First-principles data

| Crystal | Space group | Case | Theory | Remark | Result | experiment |
|---|---|---|---|---|---|---|
| γ(H)-Bi2MoO6 | - | - | HSE | - | static permittivity 33.3 | - |
| LiTi2O4 spinel | - | - | optB86b-vdW | - | spin moment of Ti 0.00 μB | - |
| hexagonal dinickel phosphide | - | - | OFR2 | - | lattice constant a 5.816 Å; lattice constant c 3.341 Å | a = 5.864, c = 3.385 Å (hP9) |
| antifluorite beryllium carbide | - | - | r²SCAN0 | - | isotropic shear modulus 255 GPa; isotropic Young's modulus 548 GPa; isotropic Poisson's ratio 0.0745; elastic constant C11 632 GPa; elastic constant C12 6.3 GPa; elastic constant C13 6.3 GPa | Young's modulus 340 GPa (ceramic, sintered), Poisson's ratio 0.1 |
| rocksalt rubidium fluoride | Fm-3m | - | rVV10 | - | isotropic shear modulus 15.3 GPa; isotropic Young's modulus 39.5 GPa; isotropic Poisson's ratio 0.294; elastic constant C11 70.3 GPa; elastic constant C12 12.9 GPa; elastic constant C13 12.9 GPa | shear modulus 12.84 GPa (rock salt, 295 K, Hill average of single-crystal constants, ultrasonic pulse), Young's modulus 33.35 GPa (NaCl structure, polycrystal, 298 K, Voigt-Reuss-Hill average of single-crystal constants, from single-crystal elastic constants), Poisson's ratio 0.276 (298.15 K), C11 57 GPa (rock salt, single crystal), C12 12.55 GPa (NaCl structure, single crystal, adiabatic, extrapolated to 0 K) |
| schreibersite (triiron phosphide) | - | - | B3LYP | - | volume 12.8 Å³/atom | - |
| sphalerite (zinc sulfide) | - | - | optB86b-vdW | - | isotropic shear modulus 32.9 GPa; isotropic Young's modulus 86.1 GPa; isotropic Poisson's ratio 0.306; elastic constant C11 100 GPa; elastic constant C12 60.9 GPa; elastic constant C13 60.9 GPa | shear modulus 31.2 GPa (β), Young's modulus 74 GPa (polycrystal, CVD, treated at high temperature and pressure), Poisson's ratio 0.29 (sphalerite, CVD material), C11 104 GPa (cubic, single crystal), C12 65.3 GPa (cubic, 293 K) |
| antifluorite lithium telluride | - | - | r²SCAN | - | lattice constant a 6.531 Å | a = 6.517 Å (antifluorite) |
| alpha-manganese sulfate | - | - | revTPSS | - | lattice constant a 5.298 Å; lattice constant b 8.121 Å; lattice constant c 6.840 Å | a = 5.267, b = 8.046, c = 6.848 Å (diffraction, on the paper's own axes) |
| potassium perchlorate (KClO4) | Pnma | - | RPBE | - | energy of formation -0.50 eV/atom | formation enthalpy -433 kJ/mol (298 K) |
| copper thiophosphate (Cu3PS4) | Pmn2_1 | - | PBE0 | - | calculated least direct gap 3.23 eV | - |
| monoclinic cadmium metasilicate | - | - | rVV10 | - | calculated band gap 2.40 eV | band gap 5.1 eV (powder, 10 K, synchrotron UV-VUV luminescence excitation edge) |
| magnetite (iron(II,III) oxide) | Fd-3m | - | PBE+U | - | spin moment of Fe 3.87 μB | ordered moment 4 μB (powder, for Fe, 298 K, A (tetrahedral) site, room temperature uncertain) |
| antifluorite diberyllium boride | - | - | r²SCAN+rVV10 | - | bulk modulus 149 GPa | bulk modulus 152 GPa (ceramic, contains BeO and BeB2 impurities, some porosity) |
| α-manganese orthosilicate | - | - | B3LYP | - | lattice constant a 10.707 Å; lattice constant b 6.302 Å; lattice constant c 4.930 Å | a = 10.599, b = 6.253, c = 4.901 Å (neutron powder diffraction, on the paper's own axes) |
| Ru2MnGe | Fm-3m | - | GGA-PBE | - | spin moment of Mn 3.02 μB | ordered moment 3.8 μB (for Mn, neutron diffraction) |
| wulfenite (lead molybdate) | I4_1/a | - | GGA-PBEsol | - | calculated least direct gap 2.71 eV | - |
| magnesium plumbide (Mg2Pb) | Fm-3m | - | r²SCANh | - | isotropic shear modulus 34.7 GPa; isotropic Young's modulus 82.3 GPa; isotropic Poisson's ratio 0.187; elastic constant C11 83.6 GPa; elastic constant C12 23.9 GPa; elastic constant C13 23.9 GPa | shear modulus 28.3 GPa, Young's modulus 68.2 GPa, Poisson's ratio 0.21, C11 71.7 GPa, C12 22.1 GPa |
| K2EuGeSe5 | P2_1/c | - | AM05 | - | spin moment of Eu 6.71 μB | - |
| Dy4GaSbS9 | Aea2 | - | r²SCAN0 | 4f levels left out | calculated band gap 4.09 eV | band gap 2.58 eV (orthorhombic) |
| CsCl-type ammonium chloride | P-43m | - | r²SCAN+rVV10 | - | calculated least direct gap 5.78 eV | - |
| Na7Co2O6 | C2/c | at the r2SCAN geometry | PBEsol with its own U and V | - | spin moment of Co 2.63 μB | - |
| tetragonal cesium superoxide | I4/mmm | - | MS2 | - | spin moment of O 0.32 μB | - |
| monoclinic TlGaSe2 | C2/c | - | HSE | - | lattice constant a 10.950 Å; lattice constant b 10.879 Å; lattice constant c 16.016 Å; cell angle β 99.52 degrees | a = 10.772, b = 10.771, c = 15.636 Å (monoclinic layered, literature crystal structure, on the paper's own axes) |